## orthorhombic SnSi₂Ge₃ (space group #22)
DFT (PBE) results
atomic volume: 24 Å3/atom

## monoclinic ordered PdGe₀.₂₅Si₀.₇₅ (space group #6)
PET-OMat-S (machine-learned potential) results
atomic volume: 15 Å3/atom

## monoclinic SnPtS₄ (space group #10)
rev-vdW-DF2 results
atomic volume: 21 Å3/atom

## orthorhombic ordered WS₀.₅Se₁.₅ (space group #31)
PBE+D3(BJ) results
atomic volume: 19 Å3/atom

## triclinic K₈TiPbO₈ (space group #1)
AM05 results
atomic volume: 20 Å3/atom

## CuZnO2 (space group Pmma)
DFT (PBEsol) results
atomic volume: 13 Å3/atom

## AlGaI6O18 (space group P3)
DFT (PBEsol) results
atomic volume: 14 Å3/atom

## inverse perovskite Ca₃PbO
MACE-MPA-0 (machine-learned potential) results
atomic volume: 24 Å3/atom
measured: volume 22.77 Å³/atom (diffraction)